At the DFT (r2SCAN) level, a neutral Te-on-Nb antisite in Nb3Te4 (P63/m) (28-atom cell) shows a density of states within about 0.4 eV of the Fermi energy of 0.368 states/eV per atom.
At the DFT-PBEsol level, a (112̄0)-oriented Zn₂SeS surface (#156) (d_slab = 9.7 Å) shows an electron affinity (EA) of 3.66 eV.
According to r2SCAN+rVV10, HfSiO4 (I41md) has a calculated E_gap of 3.94 eV. In the lab, HfSiO4 (amorphous) shows a band gap of 6.0 eV.
According to DFT-PBE, a (100)-oriented CuZnAl₄ surface (#97) (d_slab = 12.4 Å) has a workfunction of 4.32 eV.
According to DFT-PBE, ZrTiN (#65) has a bulk modulus B of 186 GPa.
According to DFT (LDA), CdHg₃Zn₄Se₈ (#160) has an alloy formation enthalpy from the R3m parent compounds CdZnSe₂ and HgZnSe₂ of -1.232 meV per atom.
At the DFT (LDA) level, the (10-10) surface of Mg2PtSi (P63/mmc) (11.0 Å film) shows a γ_surf of 1.61 J/m^2.
According to DFT (r2SCAN), Si₃As₄ (#215) has an isotropic aggregate V_P of 5.514 km s⁻¹, a transverse elastic wave velocity in the polycrystal of 3.327 km s⁻¹ and an elastic Debye temperature θ_D of 393.2 K.
According to DFT-PBEsol, a (112̄0) surface slab of BeZrB (approximately 8 Å thick, indexed in the unit cell of the ordered structure) has a density of states within about 0.2 eV of the Fermi energy of 0.489 states/eV per atom.
At the rev-vdW-DF2 level, a substitutional niobium impurity at the tantalum site (Nb_Ta) (next to 6 Te) in TaSeTe (#187) (on 1 of 8 sublattice sites) shows an energy of substitution of -0.42 eV.
At the DFT-PBEsol level, the (100) face of silicon dioxide (SiO₂) (#141) (d_slab = 7.1 Å) shows a calculated direct band gap of 4.492 eV. In the lab, bulk SiO2 (P42/mnm) shows an optical gap of 8.75 eV (single crystal, 290 K, optical absorption threshold).
According to PET-OMat-S (machine-learned potential), a (010)-oriented AlBN₂ surface (#8) (d_slab = 4.1 Å) has a γ_surf of 1.89 J/m^2.
According to DFT-PBE, K substituting for Rb in RbCu4S3 (P4/mmm) (1 in 4) (remark: doubtful) has a density of states within about 0.4 eV of the Fermi energy of 0.443 states/eV per atom.
According to GFN1-xTB (tight binding), Ge₃Si₁₁ (#8) has a calculated largest E_g near the Fermi energy of 0.251 eV and a calculated occupied-unoccupied gap of 0.251 eV.
At the PBE+D3(BJ) level, In₂GaAlO₆ (#146) shows an electron band mass of 0.22 m₀.
According to HSE06@PBE, the (11-20) surface of GaAlO3 (R3c) (7.3 Å film) has a VBM depth below vacuum of 8.38 eV.
At the DFT (r2SCAN) level, a substitutional lead impurity at the antimony site (Pb_Sb) (site 2 of 2) in a sheet of GST124 (GeSb₂Te₄) (dopant: Pb, 12.5%) (remark: doubtful) shows a net magnetic moment of the simulation cell (spin only) of 0.332 Bohr magnetons and a largest local magnetic moment (spin contribution) of 0.032 Bohr magnetons.
At the PET-OMat-S (machine-learned potential) level, B6N3AsP2 (P31m) shows a G_Hill of 146.5 GPa, a modulus of elasticity (Hill average) of 353.2 GPa, a highest Gamma-point phonon wavenumber of the calculated cell of 949.0 cm^-1 and an alloy formation enthalpy from the P3m1 parent compounds B₂NP and B₂NAs of 0.037 meV per atom.
According to rev-vdW-DF2, a substitutional indium impurity at the silicon site (In_Si) (site 1 of 2) in silicon carbide (SiC) (#187) (on 1 of 18 sublattice sites) has a cell length a of 3.120 angstrom, a unit-cell parameter c of 6.700 angstrom, an average distance from the dopant site to its 3 nearest neighbors of 2.083 angstrom and a relative variation of the volume per atom of 2.338 %.
At the LDA+U level, an ultrathin sheet of MnC₂O₆ (#14) (1 layer thick) shows a largest local magnetic moment (spin contribution) of 3.235 Bohr magnetons.
At the DFT-PBEsol level, CoRuSi₄ (#123) shows a density of states within about 0.4 eV of the Fermi energy of 0.428 states/eV per atom.
According to DFT (LDA), a neutral native nitrogen interstitial (Nᵢ) in TaNb₃N₄ (#25) (32-atom host supercell) has a calculated occupied-unoccupied gap of 0.000 eV.
At the DFT (r2SCAN) level, a (110)-oriented Fe₃Ni₂ surface (#139) (d_slab = 3.5 Å) shows a workfunction of 4.46 eV.
At the DFT-PBE level, a substitutional lead impurity at the sodium site (Pb_Na) in P2-sodium cobalt oxide (#194) (dopant: Pb, 12.5%) shows a cell length a of 2.965 angstrom, a unit-cell parameter c of 10.62 angstrom, an average distance from the dopant site to its 6 nearest neighbors of 2.455 angstrom and a relative variation of the volume per atom of 4.207 %.